Calculated properties

r²SCAN run on Cs3RbCr2O8 in P-3m1, #164 finished: net magnetic moment = 0.00 μB per atom
r²SCAN run on LiBaI3 in Cmcm, #63 finished: net magnetic moment = 0.00 μB per atom
PBE run on MnSe in Cmcm finished: net magnetic moment = 0.00 μB per atom
r²SCAN run on Ba2OTe in P4/nmm, #129 finished: net magnetic moment = 0.00 μB per atom
PBE run on aluminum oxybromide in Pca21, #29 finished: net magnetic moment = 0.00 μB per atom
r²SCAN+rVV10 run on zircon-type NbBO4 finished: net magnetic moment = 0.00 μB per atom
r²SCAN+rVV10 run on Li2Rh3In2 in R-3m, #166 finished: net magnetic moment = 0.00 μB per atom
HSEsol run on Cs2Rb2ZnP2 in R-3m, #166 finished: net magnetic moment = 0.00 μB per atom
r²SCAN run on CsRhSn4 in I4/mcm finished: net magnetic moment = 0.00 μB per atom
r²SCAN+U run on K2NiVF6 in Fm-3m finished: net magnetic moment = 0.50 μB per atom
r²SCAN run on FePd3 in I4/mmm, #139 finished: net magnetic moment = 1.04 μB per atom [observed: FePd3 (Pm-3m): saturation moment per atom 1.147 μB (experimental moment per unit cell)]
r²SCAN+rVV10 run on RbMn2Zn2As3 in P4mm finished: net magnetic moment = 0.00 μB per atom
r²SCAN run on Tl2HgHfTe4 in I-42m, #121 finished: net magnetic moment = 0.00 μB per atom
r²SCAN+U run on La2MnVO6 in P21/c, #14 finished: net magnetic moment = 0.00 μB per atom
r²SCAN run on FeBe2 in Fd-3m finished: net magnetic moment = 0.73 μB per atom [observed: FeBe2 (P63/mmc): saturation moment per atom 0.6467 μB (5 K, magnetization)]
r²SCAN+U run on BaLa3Fe4O12 in Cm (remark: the magnetic order is undecided) finished: net magnetic moment = 0.45 μB per atom
r²SCAN run on LaFeCoB2 in I-4m2, #119 finished: net magnetic moment = 0.00 μB per atom
PBE run on Gd7O3N5 in R3m finished: net magnetic moment = 2.33 μB per atom
r²SCAN run on CoGeO3 in R-3 finished: net magnetic moment = 0.00 μB per atom
r²SCAN run on K2AgF5 in C2, #5 finished: net magnetic moment = 0.00 μB per atom
r²SCAN run on Os2TaGa in Fm-3m, #225 finished: net magnetic moment = 0.00 μB per atom
optB86b-vdW run on BaAc2Bi2S in P-3m1 finished: net magnetic moment = 0.00 μB per atom
r²SCAN run on NaInBi2 in P4/mmm, #123 finished: net magnetic moment = 0.00 μB per atom
r²SCAN run on orthorhombic antiperovskite Sr3SiO finished: net magnetic moment = 0.00 μB per atom